DFT results

compound & symmetry & theory & remark & calculated band gap [eV] & lab value \\
\hline
AuYCaTe$_{2}$Se & No. 63 & HSE06 & - & 1.3 & - \\
BaCeP$_{2}$O$_{8}$ & No. 15 & r2SCAN & - & 1.7 & - \\
AlInCu$_{2}$Se$_{4}$ & No. 82 & HSE06 & - & 1.5 & - \\
Y4SeS2 & R-3m & HSE06 & - & 0.0 & - \\
AuNb$_2$Te$_4$ & P3m1, No. 156 & r2SCAN+rVV10 & - & 0.0 & - \\
ZrHfBiO$_{6}$ & No. 35 & HSE06 & - & 1.3 & - \\
AlMg$_{3}$Sr$_{4}$ & No. 123 & r2SCAN & - & 0.0 & - \\
SnTi$_{2}$Ca$_{2}$O$_{8}$ & No. 12 & HSE06 & - & 4.7 & - \\
Ba3CdNb2O9 & P-3m1 & HSE06 & - & 4.5 & - \\
Ba2NpO5 & C2/c & HSE06 & - & 4.1 & - \\
Bi$_{2}$Sr$_{5}$Te$_{2}$S$_{6}$ & No. 164 & HSE06 & - & 1.6 & - \\
SrBaSi & No. 216 & HSE06 & - & 0.6 & - \\
AlVCo$_{2}$ & No. 225 & r2SCAN & - & 0.0 & - \\
YbLa$_{3}$O$_{4}$Se$_{3}$ & No. 38 & HSE06 & - & 1.8 & - \\
MgSr$_{2}$BaSe$_{4}$ & No. 63 & HSE06 & - & 2.8 & - \\
Tl$_{2}$U$_{3}$O$_{20}$I$_{4}$ & No. 2 & r2SCAN & - & 2.2 & - \\
rosiaite (PbSb$_{2}$O$_{6}$) & - & HSE06 & - & 3.3 & optical gap = 3.54 eV (taking the edge as indirect, at an unstated temperature, by diffuse reflectance, on a powder) \\
C12H16I3KMnO15 & P1 & HSE06 & - & 2.7 & - \\
lutetium metaphosphate & Cc & HSE06 & - & 7.6 & - \\
C$_{11}$H$_{13}$F$_{3}$O$_{7}$ & No. 4 & HSE06 & - & 6.9 & - \\
YTiSb & I4/mmm & r2SCAN & - & 0.0 & - \\
Ta$_{3}$P$_{6}$TeO$_{24}$ & No. 146 & HSE06 & - & 0.9 & - \\
PrK$_{2}$I$_{5}$ & No. 62 & HSE06 & 4f levels left out & 3.9 & - \\
Cr$_{2}$GaNaO$_{8}$ & No. 12 & HSE06 & - & 3.6 & - \\